Computed values

crystal & space group & case & experimental value & functional & remark & calculated least direct gap [eV] \\
\hline
inverse spinel CoFe$_{2}$O$_{4}$ & Imma & - & - & HSEsol & - & 1.96 \\
MgIn$_{2}$S$_{4}$ & Imma & - & - & r2SCANh & - & 2.13 \\
orthorhombic LaGaO$_{3}$ & - & - & band gap 4.4 eV (orthorhombic perovskite) & DFT (PBEsol) & - & 3.77 \\
gamma-Sn$_{3}$N$_{4}$ & - & - & band gap 1.6 eV (powder, soft X-ray absorption and emission spectroscopy) & HSE06 hybrid DFT & - & 1.77 \\
wurtzite-stannite Li$_{2}$CdGeS$_{4}$ & - & using the r²SCAN-relaxed structure & band gap 3.15 eV & G₀W₀@HSE06 & - & 4.30 \\
Ba$_{3}$Ta$_{2}$Se$_{9}$ & P2$_{1}$/c & geometry from r2SCAN plus rVV10 nonlocal correlation & band gap 1.6 eV (monoclinic Ba3TM2Se9 type, powder, 298 K, UV-vis diffuse reflectance) & TASK & - & 1.95 \\
orthorhombic PrScO$_{3}$ & - & - & band gap 4.74 eV & PBE0 & 4f levels left out & 6.86 \\
antifluorite Na$_{2}$Te & - & - & - & HSE06+D3 & - & 3.15 \\